MgZn3GeO6 (#160)
functional: SevenNet-l3i5 (machine-learned potential)
c11: 87.98 GPa
c12: 225.4 GPa
c13: 105.4 GPa
c33: 201.2 GPa
c44: 39.72 GPa

Na6NI3 (#225)
functional: PET-MAD-S 1.6 (machine-learned potential)
c11: 34.67 GPa
c12: 4.93 GPa
c44: -3.07 GPa

beta-Ti
functional: GGA-PBEsol
remark: doubtful: the cell is unstable against strain in DFT
c11: 101.8 GPa
c12: 121.4 GPa
c44: 40.53 GPa

Sb (#225)
functional: PET-OMat-S (machine-learned potential)
c11: 46.63 GPa
c12: 61.46 GPa
c44: 4.58 GPa

CdSnO2 (#107), on the lattice of MgSnO2
functional: PBE+D3(BJ)
c11: 110.6 GPa
c12: 133.6 GPa
c13: 101.2 GPa
c33: 220.5 GPa
c44: 6.08 GPa

Ta3Hg (#221)
functional: GGA-PBE
remark: doubtful: the cell is unstable against strain in DFT
c11: 151.5 GPa
c12: 192.0 GPa
c44: 77.49 GPa

LiLaBr4 (#166)
functional: PET-MAD-S 1.6+D3(BJ) (machine-learned potential)
c11: 65.37 GPa
c12: 56.70 GPa
c13: 22.41 GPa
c33: 14.55 GPa
c44: 10.82 GPa

Nb2TiC (#194)
functional: PET-OMat-S (machine-learned potential)
c11: 167.9 GPa
c12: 231.6 GPa
c13: 85.08 GPa
c33: 266.4 GPa
c44: 25.99 GPa

CuAlF4 (#166)
functional: SevenNet-0 (machine-learned potential)
c11: 69.44 GPa
c12: 170.1 GPa
c13: 88.75 GPa
c33: 146.6 GPa
c44: -18.79 GPa

ThZn4C4 (#87), on the lattice of ThAl4C4
functional: PET-OMat-S (machine-learned potential)
c11: 178.2 GPa
c12: 122.9 GPa
c13: 114.6 GPa
c33: 255.2 GPa
c44: 26.93 GPa

Au2NiAg (#216)
functional: GGA-PBEsol
remark: doubtful: the cell is unstable against strain in DFT
c11: 163.0 GPa
c12: 180.5 GPa
c44: 73.83 GPa

LaH2 (#225), on the lattice of LuH2
functional: PET-MAD-S 1.6 (machine-learned potential)
c11: 170.9 GPa
c12: 184.2 GPa
c44: 5.71 GPa

SrSnO2 (#99)
functional: rev-vdW-DF2
remark: doubtful: the cell is unstable against strain in DFT
c11: 82.86 GPa
c12: 105.6 GPa
c13: 41.94 GPa
c33: 31.91 GPa
c44: 27.55 GPa

BaZrS3 (#194)
functional: PET-OMat-S (machine-learned potential)
c11: 74.03 GPa
c12: 30.97 GPa
c13: 13.17 GPa
c33: 93.76 GPa
c44: -9.86 GPa

Fe3CoPtNi (P4mm)
functional: SevenNet-l3i5 (machine-learned potential)
c11: 185.8 GPa
c12: 209.9 GPa
c13: 160.3 GPa
c33: 295.0 GPa
c44: 92.50 GPa

BaCuAlH6 (#216)
functional: PET-OMat-S (machine-learned potential)
c11: 44.65 GPa
c12: 57.05 GPa
c44: 35.29 GPa

Cu2NiAl (#225)
functional: SevenNet-l3i5 (machine-learned potential)
c11: 130.2 GPa
c12: 158.6 GPa
c44: 99.76 GPa

α-Sn (#227), at 3 GPa
functional: CHGNet 0.3.0 (machine-learned potential)
c11: 69.75 GPa
c12: 79.76 GPa
c44: -10.42 GPa
experiment: Sn (Fd-3m) at ambient pressure: C11 = 69 GPa (semiconducting form), C12 = 33 GPa (inelastic neutron scattering data), C44 = 36.2 GPa (semiconducting form)

CuAl (Pm-3m)
functional: AM05
remark: doubtful: the cell is unstable against strain in DFT
c11: 116.1 GPa
c12: 133.6 GPa
c44: 57.48 GPa

cubic BaZrO3, at 4 GPa
functional: r²SCAN
remark: doubtful
c11: 352.7 GPa

Co (#225)
functional: GGA-PBEsol
remark: doubtful
c11: 326.5 GPa
experiment: C11 = 225 GPa (298 K)

NbPdGe (#129)
functional: PET-MAD-S 1.6 (machine-learned potential)
c11: 174.4 GPa
c12: 167.7 GPa
c13: 96.88 GPa
c33: 321.4 GPa
c44: -0.42 GPa

TaGe (#216)
functional: GGA-PBEsol
remark: doubtful: the cell is unstable against strain in DFT
c11: 105.3 GPa
c12: 94.26 GPa
c44: -14.57 GPa

TiN (#225), on the lattice of ZrN
functional: GGA-PBEsol
remark: doubtful
c11: 152.4 GPa

K3NaTe2O8 (#164)
functional: GGA-PBEsol
c11: 44.14 GPa
c12: 21.26 GPa
c13: 10.72 GPa
c33: 76.43 GPa
c44: -1.15 GPa

CoAgAl (F-43m)
functional: SevenNet-l3i5 (machine-learned potential)
remark: not the ground state
c11: 111.9 GPa
c12: 122.8 GPa
c44: -25.23 GPa

CsCl-type NbRu
functional: GGA-PBE
remark: doubtful: the cell is unstable against strain in DFT
c11: 138.1 GPa
c12: 281.7 GPa
c44: 70.51 GPa

CaC2-I (#139)
functional: PET-OMAD-S (machine-learned potential)
c11: 110.1 GPa
c12: 29.03 GPa
c13: 15.23 GPa
c33: 255.6 GPa
c44: -6.62 GPa

Pb3MgO4 (#123)
functional: GGA-PBEsol
remark: doubtful: the cell is unstable against strain in DFT
c11: 157.4 GPa
c12: 67.27 GPa
c13: 31.81 GPa
c33: 22.69 GPa
c44: -9.14 GPa

Lu2S2Se (P-3m1)
functional: PET-OMat-S+D3(BJ) (machine-learned potential)
c11: 55.91 GPa
c12: 28.91 GPa
c13: 16.72 GPa
c33: 93.09 GPa
c44: -3.26 GPa

NaLiTa2S6 (#146)
functional: MACE-MPA-0 (machine-learned potential)
remark: doubtful: the cell is unstable against strain in DFT
c11: 69.18 GPa
c12: 35.65 GPa
c13: 27.87 GPa
c33: 79.23 GPa
c44: -4.74 GPa

AuPdZn2 (Fm-3m)
functional: MACE-MPA-0 (machine-learned potential)
c11: 121.9 GPa
c12: 122.8 GPa
c44: 59.84 GPa